MoCoSi [P4/nmm, no. 129] by r2SCAN meta-GGA => density ρ 8.086 g/cm³, avg. NN distance rNN 2.345 angstrom, a 3.491 angstrom, c-axis length 6.165 angstrom, shortest distance between molybdenum and a neighbouring atom 2.561 angstrom
Lu2NO [R-3m, no. 166] by r2SCAN meta-GGA => formation energy per atom -2.61 eV per atom
TaMo2Pt2Al4 [C222, no. 21], pressure: 4 GPa by HSE06 hybrid DFT => computed band-gap energy 0.00 eV
SrCu [P63/mmc, no. 194] by MS-B86bl => DOS near EF (about ±0.2 eV) 0.580 states/eV per atom
CsCl-type YSb [Pm-3m, no. 221] by HSEsol => volume per atom 26.5 Å^3/atom; vs observed: YSb (Fm-3m): volume 29.28 Å³/atom (diffraction)
ZrRuFeSi [F-43m, no. 216] by optPBE-vdW (remark: doubtful: the gap is so narrow that the bands may be inverted) => hole conductivity effective mass (directional harmonic mean) 0.205 m0
AlNi [C2/m, no. 12], biaxial ε∥ = -1.5%, (001) plane by DFT (PBEsol) => volume per atom 12.4 Å^3/atom; vs observed: unstrained AlNi (Pm-3m): volume 11.96 Å³/atom (diffraction)
Li2SiS2Se [Imm2] by r2SCAN meta-GGA => hole conductivity effective mass (directional harmonic mean) 1.306 m0
FePd3 [Pmmn, no. 59], ↑↓↑↓ spin order by DFT-LDA => total magnetic moment per atom 0.00 μB per atom; vs observed: FePd3 (Cu3Au type, Pm-3m): saturation moment per atom 1 μB (approximate value)
Ge2Sb2Te3S2 [Cm, no. 8], at the lattice parameters of Sn2Sb2Te3S2 by r2SCAN meta-GGA (remark: doubtful: the gap is so narrow that the bands may be crossed or inverted) => computed minimum direct band gap 0.186 eV
KUF6 [R-3, no. 148] by r2SCAN meta-GGA (remark: doubtful) => C44 5.57 GPa, Poisson's ratio (Hill) 0.267, longitudinal sound velocity vl (polycrystalline) 2.502 km s⁻¹, transverse acoustic velocity vT in polycrystalline form 1.412 km s⁻¹, θD from elastic constants 185.7 K
Sr3Cu2O5 [Immm, no. 71] by SCAN+rVV10 => computed band-gap energy 0.00 eV